SiC2N4 [No. 224], substitutional Ge impurity at the C site, site fraction 1/16 / GW (G₀W₀@r²SCAN) / calculated maximum bandgap in the neighbourhood of the Fermi energy: 5.465 eV / calculated E_gap (HOMO-LUMO): 5.465 eV
NiAsO2 [No. 1], neutral Ni vacancy defect (next to 3 As and 2 O), 32-site supercell / HSEsol (remark: not the ground state) / calculated maximum bandgap in the neighbourhood of the Fermi energy: 0.718 eV / calculated E_gap (HOMO-LUMO): 0.718 eV / total spin moment per cell: 8 Bohr magnetons / maximum local spin moment: 1.688 Bohr magnetons
Cs2LiTlCl6 [No. 225], substitutional Pb impurity at the Li site, site fraction 1/4 / WC / calculated maximum bandgap in the neighbourhood of the Fermi energy: 1.837 eV / calculated E_gap (HOMO-LUMO): 0.000 eV
RbI3 [No. 62], substitutional Cs impurity at the Rb site, site fraction 1/8 / DD-r²SCANH / calculated maximum bandgap in the neighbourhood of the Fermi energy: 3.443 eV / calculated E_gap (HOMO-LUMO): 3.443 eV
B6P2AsSb3 [No. 156], neutral P-on-As antisite defect, 48-site supercell / HSE06 / calculated maximum bandgap in the neighbourhood of the Fermi energy: 0.994 eV / calculated E_gap (HOMO-LUMO): 0.994 eV
tetradymite (Bi2Te2S) [R-3m], Sb substituting for Bi, 1 in 14 / LDA / calculated maximum bandgap in the neighbourhood of the Fermi energy: 0.271 eV / calculated E_gap (HOMO-LUMO): 0.271 eV [measured: undoped Bi2Te2S (R-3m): band gap = 0.22 eV (polycrystal, from the Seebeck coefficient against temperature)]
Mg2Ge3O8 [No. 186] / HSE06 / calculated maximum bandgap in the neighbourhood of the Fermi energy: 4.800 eV / calculated E_gap (HOMO-LUMO): 4.800 eV
Ge3Si13 [Pmm2] / GW (G₀W₀@r²SCAN) / calculated maximum bandgap in the neighbourhood of the Fermi energy: 1.001 eV / calculated E_gap (HOMO-LUMO): 1.001 eV
Fr2GeP2 [No. 72] / HSEsol / calculated maximum bandgap in the neighbourhood of the Fermi energy: 1.718 eV / calculated E_gap (HOMO-LUMO): 1.718 eV / GH: 8.68 GPa / Hill Young's modulus EH: 22.68 GPa / Voigt-Reuss-Hill Poisson ratio ν_VRH: 0.307
MgO2 [Pa-3], Br substituting for O, 1 in 32 / PBEsol+SOC (remark: doubtful) / calculated maximum bandgap in the neighbourhood of the Fermi energy: 1.550 eV [measured: MgO2 (Pa-3): optical gap = 4.41 eV (nanostructure, UV-Vis absorption)]
HfSnS4 [No. 164], neutral Hf vacancy defect, 36-site supercell / HSE06+D3(BJ) / calculated maximum bandgap in the neighbourhood of the Fermi energy: 1.696 eV / calculated E_gap (HOMO-LUMO): 1.696 eV
Ba2LaRuO6 [R-3], neutral Ba vacancy, 30-atom cell / HSE06 (remark: not the ground state; doubtful) / calculated maximum bandgap in the neighbourhood of the Fermi energy: 0.708 eV
Te4O9 [R-3] / r²SCAN / calculated maximum bandgap in the neighbourhood of the Fermi energy: 2.810 eV / calculated E_gap (HOMO-LUMO): 2.810 eV
Sn3GeSi2N8 [No. 160], neutral Sn-on-Si antisite defect (4-fold site), 28-site supercell / HSE06 / calculated maximum bandgap in the neighbourhood of the Fermi energy: 2.378 eV / calculated E_gap (HOMO-LUMO): 2.378 eV
InAlO3 [No. 161] / HSE06 / calculated maximum bandgap in the neighbourhood of the Fermi energy: 4.216 eV / calculated E_gap (HOMO-LUMO): 4.216 eV
In6P2As3Sb [No. 5], neutral Sb-on-P antisite defect (site 1 of 2), 36-site supercell / r²SCAN / calculated maximum bandgap in the neighbourhood of the Fermi energy: 0.234 eV / calculated E_gap (HOMO-LUMO): 0.234 eV